First-principles data

Zr$_2$Ti$_2$NbN$_5$ (C2/m, no. 12), (100) surface plane, 4.5 Å film | PBEsol | electron work function 3.71 eV
SnPbCr$_2$O$_8$ (Immm, no. 71) | PBEsol | D$_{calc}$ 6.864 g/cm3 | mean nearest-neighbor separation 1.942 Å | a 6.198 Å | b 6.575 Å | cell length c 6.624 Å | average distance between Pb and its 6 nearest neighbours 2.143 Å
AgBiO3 (R-3) | SevenNet-l3i5 (machine-learned potential) | volume per atom 15.4 Å³ per atom; vs experiment: volume 14.81 Å³/atom (diffraction)
B1 LiCl, neutral Cl vacancy, 54-atom cell | r2SCAN | total magnetization of the cell 1 μ_B | max. atomic spin moment m$_s$ 0.017 μ_B
Ag$_4$Te$_3$ (R$\bar{3}$m, no. 166), (10$\bar{1}$1) surface plane, 7.2 Å film | PBE+D3(BJ) | electron work function 5.00 eV
Fe (Fm$\bar{3}$m, no. 225), (111) surface plane, 9.8 Å film | PBEsol (remark: doubtful) | surface energy 2.97 J m-2; vs experiment: Fe (phase not stated): mean surface energy 1.95 J/m² (crystal-vapor)
alpha-PtO2 (P-3m1), sheet, 3 layers | PET-MAD-S 1.6+D3(BJ) (machine-learned potential) | cleavage energy 0.45 J m-2
SnC (P63mc), neutral Sn vacancy (site 1 of 2), under +0.8% of biaxial strain in the (0001) plane, 32-atom cell | PBEsol (remark: doubtful) | total magnetization of the cell 0.111 μ_B | max. atomic spin moment m$_s$ 0.403 μ_B
ScInN$_2$ (I4$_1$/amd, no. 141), (001) surface plane, 9.1 Å film | PBEsol | electron affinity χ 3.62 eV
zinc-blende InAs | GFN1-xTB (tight binding) | isotropic shear modulus μ (Hill approximation) 13.40 GPa | E$_{VRH}$ 37.03 GPa | second-order elastic constant C$_{11}$ 63.31 GPa | second-order elastic constant C$_{12}$ 46.82 GPa | second-order elastic constant C$_{44}$ 18.55 GPa | ν$_H$ 0.382; vs experiment: shear modulus 28 GPa, Young's modulus 76 GPa (polycrystal), C11 83.4 GPa (single crystal, 293 K, ultrasonic), C12 45.26 GPa (zinc blende, 300 K), C44 39.59 GPa (single crystal, 293 K), Poisson's ratio 0.3
baddeleyite-type HfO$_2$, (001) surface plane, 13.2 Å film | r2SCAN+SOC | electron affinity χ 3.13 eV; vs experiment: HfO2 (phase not stated): electron affinity 2.5 eV
MgZnSn$_6$O$_8$, free-standing 2D crystal | MACE-MPA-0+D3(BJ) (machine-learned potential) | ΔE$_{mix}$ vs. isostructural 2D MgSn$_3$O$_4$ and 2D ZnSn$_3$O$_4$ -0.718 meV per atom
Cd$_3$Hg$_3$Se$_2$STe$_3$ (Cm, no. 8), neutral Te-on-Se antisite, 36-atom cell, from the pure elements | r2SCAN (remark: doubtful: it includes the strain energy of another functional's geometry) | formation energy E$_f$ 0.24 eV
tr6-CaSi$_2$, (11$\bar{2}$0) surface plane, 5.8 Å film | RPBE (remark: doubtful: it includes the strain energy of another functional's geometry) | surface energy 0.73 J m-2
Si$_3$C (Pmn2$_1$, no. 31) | PBEsol | density of states within about 0.4 eV of the Fermi energy 0.142 states/eV per atom
CrPCl (P3m1, no. 156), free-standing 2D crystal, 4 layers | rev-vdW-DF2 | mean nearest-neighbor separation 2.354 Å | thickness d from the bottommost to the topmost atom 19.23 Å | mean interlayer spacing ⟨d⟩ 5.536 Å
WMoSe4 (P-3m1), Sb substituting for Se (site 2 of 4), 1 in 24 | MACE-MPA-0+D3(BJ) (machine-learned potential) | energy of substitution 1.77 eV
HgZn$_4$Se$_3$Te$_2$ (R3m, no. 160) | r2SCAN | calculated energy gap 0.00 eV
NbWMo$_2$ (Cmm2, no. 35) | PBE | density of states within about 0.2 eV of the Fermi energy 0.484 states/eV per atom | average Fermi velocity 6.854 10⁵ m/s
normal spinel MgGa$_2$O$_4$, neutral Mg vacancy, 28-atom cell, from the pure elements | PBEsol | formation energy E$_f$ 8.92 eV
zinc-blende HgSe, (110) surface plane, 13.1 Å film | PBEsol | mean nearest-neighbor separation 2.605 Å | film thickness (nucleus to nucleus) 11.27 Å | minimum nearest-neighbour distance 2.594 Å
Si$_2$CGe (Cm, no. 8), neutral Ge-on-Si antisite (site 4 of 6), 36-atom cell, from the pure elements | r2SCAN (remark: doubtful: it includes the strain energy of another functional's geometry) | formation energy E$_f$ 0.38 eV
GeSnSTe (R3m, no. 160), (11$\bar{2}$0) surface plane, 4.2 Å film | LDA | electron affinity χ 4.07 eV
L21 Ni$_2$MnIn, (110) surface plane, 6.4 Å film | MACE-MPA-0 (machine-learned potential) | surface energy 1.26 J m-2
SrCuMnAs$_2$ (I$\bar{4}$m2, no. 119), (100) surface plane, 8.1 Å film | PBEsol | mean nearest-neighbor separation 2.523 Å | film thickness (nucleus to nucleus) 7.936 Å | minimum nearest-neighbour distance 2.323 Å
MgAg (R-3m), neutral Ag-on-Mg antisite, 32-atom cell, Mg-rich | PBEsol | formation energy E$_f$ 0.04 eV
GeBiSbSe$_4$ (R3m, no. 160) | r2SCAN+rVV10 (remark: doubtful: it includes the strain energy of another functional's geometry) | E$_{form}$ -0.28 eV atom⁻¹
HfNbCN (P3m1), S substituting for N, 1 in 9 | LDA (remark: doubtful: it includes the strain energy of another functional's geometry) | energy of substitution 2.67 eV
MoSi2-type Hf$_2$Cu, (100) surface plane, 6.3 Å film | PBEsol | surface energy 2.27 J m-2
PaSO (F$\bar{4}$3m, no. 216), S-site As, 1 in 8 | PBEsol | density of states within about 0.4 eV of the Fermi energy 1.590 states/eV per atom
Cd$_2$SSe (P$\bar{4}$m2, no. 115), Se-site Sb, 1 in 8 | LDA (remark: doubtful: it includes the strain energy of another functional's geometry) | energy of substitution 2.25 eV
L10 PdPt, (101) surface plane, 6.7 Å film | LDA | density of states within about 0.2 eV of the Fermi energy 2.158 states/eV per atom